Calculated properties

We ran PET-OMat-S (machine-learned potential) on Ni4GeSi3 (R3) (-1.2% biaxial strain in the (0001) plane) and found that its V/N is 12 A^3/atom.
When LuYLa2O6 (Cm, #8) is calculated with PBE, the V/N is 15 A^3/atom.
We ran r2SCAN+rVV10 on ZrTe2 (P-3m1, #164) (external pressure of 3 GPa) and found that its V/N is 28 A^3/atom.
When AgAsSe2 (P4/mmm, #123) is calculated with LDA, the V/N is 20 A^3/atom. In the lab, AgAsSe2 (R-3m) shows a volume of 22.54 Å³/atom (diffraction).
When Mo3P (I-42m, #121) is calculated with PBEsol, the V/N is 14 A^3/atom. In experiments on it, the volume is 14.46 Å³/atom (173 K, diffraction).
We ran PBEsol on Sn2Si3C4Ge (Cm, #8) (biaxially strained by +3% in the (001) plane) and found that its V/N is 15 A^3/atom.
When HfTiSr2O6 (Fm-3m, #225) is calculated with PBEsol, the V/N is 13 A^3/atom.
We ran vdW-DF on Li2TiMoO6 (P4/mmm) (at 20 GPa) and found that its V/N is 11 A^3/atom.